{"compound": "GaInP2", "space_group": "No. 156", "system": "-4.5% biaxial strain parallel to (0001)", "method": "DFT-PBEsol", "volume [Å³ per atom]": 21.2}
{"compound": "InS", "space_group": "No. 58", "system": "applied [010]–[100] shear of +3.38%", "method": "TASK", "computed band gap [eV]": 2.32, "observed": "unstrained InS (orthorhombic, Pnnm): band gap = 2.07 eV (4.2 K)"}
{"compound": "CuAsSe4", "space_group": "C2/m", "method": "DFT (r2SCAN)", "density of states within about 0.2 eV of the Fermi level [states/eV per atom]": 0.476}
{"compound": "PtSnS4", "space_group": "No. 156", "method": "rev-vdW-DF2", "formation energy [eV per atom]": -0.49}
{"compound": "FeGe2", "space_group": "No. 123", "system": "nonmagnetic calculation", "method": "DFT (r2SCAN)", "density of states within about 0.4 eV of the Fermi level [states/eV per atom]": 0.533, "energy relative to the ferromagnetic start [meV per Fe atom]": 135.1}
{"compound": "Nb3BaO8", "space_group": "No. 11", "method": "SevenNet-0 (machine-learned potential)", "remark": "without LO-TO splitting", "highest zone-center phonon [cm⁻¹]": 794}
{"compound": "B2 NiGa", "space_group": "Pm-3m", "method": "DFT (r2SCAN)", "density of states within about 0.2 eV of the Fermi level [states/eV per atom]": 0.415, "mean Fermi velocity [10⁵ m/s]": 7.179}
{"compound": "AsNi2GaO6", "space_group": "No. 146", "method": "MACE-MPA-0 (machine-learned potential)", "bulk modulus [GPa]": 199}
{"compound": "WMo", "space_group": "Cmm2", "system": "+1% biaxial strain in the (001) plane", "method": "DFT-PBEsol", "volume [Å³ per atom]": 15.7}
{"compound": "C4H10Cl2N10Zn", "space_group": "No. 15", "system": "+3.6% biaxial strain parallel to (001)", "method": "rVV10", "remark": "doubtful", "hole mass (harmonic mean over directions) [m_e]": 7.520}
{"compound": "Zr4S6SeTe", "space_group": "No. 156", "method": "rev-vdW-DF2", "formation energy [eV per atom]": -1.56}
{"compound": "Pb2HfSe4", "space_group": "I4/mmm", "method": "PET-MAD-S 1.6 (machine-learned potential)", "remark": "without LO-TO splitting", "highest zone-center phonon [cm⁻¹]": 235}
{"compound": "Fe5CoRh2", "space_group": "I4/mmm", "method": "WC", "magnetic moment [μB per atom]": 2.21}
{"compound": "K2BeF4", "space_group": "No. 121", "method": "SCAN", "volume [Å³ per atom]": 16.9, "observed": "K2BeF4 (Pnma): volume = 14.41 Å³/atom (diffraction)"}
{"compound": "Cr2FeSrO8", "space_group": "No. 164", "system": "under uniaxial strain of +2% in the [11-20] direction", "method": "hybrid DFT (HSE06)", "magnetic moment [μB per atom]": 0.33}
{"compound": "TaZrHfS6", "space_group": "No. 156", "system": "under 0.5 GPa pressure", "method": "HSE06+D3(BJ)", "computed band gap [eV]": 0.00}
{"compound": "La2NAs", "space_group": "P4/nmm", "method": "DFT (r2SCAN)", "density [g/cm³]": 6.100, "mean distance to the nearest neighbour [Å]": 2.567, "lattice constant a [Å]": 4.670, "lattice constant c [Å]": 9.155, "mean distance from the As site to its 14 nearest neighbours [Å]": 3.566}
{"compound": "AlTaHf", "space_group": "No. 194", "method": "DFT-PBEsol", "remark": "without LO-TO splitting", "highest zone-center phonon [cm⁻¹]": 343}
{"compound": "HgCdS2", "space_group": "No. 33", "method": "r2SCAN+SOC", "hole mass (harmonic mean over directions) [m_e]": 0.319}
{"compound": "PbV4C2As", "space_group": "No. 187", "method": "hybrid DFT (HSE06)", "bulk modulus [GPa]": 175}
{"compound": "In6GaBi", "space_group": "P4/mmm", "method": "BLYP", "density of states within about 0.2 eV of the Fermi level [states/eV per atom]": 0.549}
{"compound": "Co2PtCuO4", "space_group": "No. 13", "system": "under 4 GPa pressure", "method": "DFT (r2SCAN)", "lattice constant a [Å]": 6.055, "lattice constant b [Å]": 5.590, "lattice constant c [Å]": 4.845, "density [g/cm³]": 9.252, "mean distance to the nearest neighbour [Å]": 1.896, "shortest distance from Cu to its first shell of neighbours [Å]": 1.913}
{"compound": "HfLaNO2", "space_group": "No. 74", "system": "under 2.5 GPa pressure", "method": "r2SCAN+rVV10", "computed band gap [eV]": 2.71, "observed": "HfLaNO2 (Pnma) at ambient pressure: band gap = 3.35 eV"}
{"compound": "VTe2", "space_group": "No. 187", "system": "lattice fixed to that of MoTe2", "method": "DFT (LDA)", "magnetic moment [μB per atom]": 0.26}
{"compound": "Hg4SSe2Te", "space_group": "No. 5", "method": "SCAN+rVV10", "remark": "doubtful: it includes the strain energy of another functional's geometry", "formation energy [eV per atom]": -0.16}
{"compound": "MgCdHfO4", "space_group": "Imma", "method": "DFT (r2SCAN)", "hole mass (harmonic mean over directions) [m_e]": 1.028}
{"compound": "Ti2ReS2Se4", "space_group": "No. 156", "method": "r2SCAN+D3(BJ)", "formation energy [eV per atom]": -0.88}
{"compound": "NiBa3O4", "space_group": "No. 167", "system": "under uniaxial strain of -1% in the [0001] direction", "method": "hybrid DFT (HSE06)", "largest spin moment on one atom [μB]": 1.484}
{"compound": "Mo3Co2Ni", "space_group": "P-6m2", "method": "vdW-DF-cx", "remark": "doubtful: the run may have ended in a false, metastable or unconverged electronic or spin state", "magnetic moment [μB per atom]": 0.00}
{"compound": "CuPd7", "space_group": "No. 225", "method": "DFT (LDA)", "bulk modulus [GPa]": 228}
{"compound": "Mn2Fe3Pd2", "space_group": "I4mm", "method": "PET-OMat-S (machine-learned potential)", "remark": "without LO-TO splitting", "highest zone-center phonon [cm⁻¹]": 269}
{"compound": "Mo6HfP4", "space_group": "No. 187", "system": "under 6 GPa pressure", "method": "DFT (r2SCAN)", "volume [Å³ per atom]": 14.4}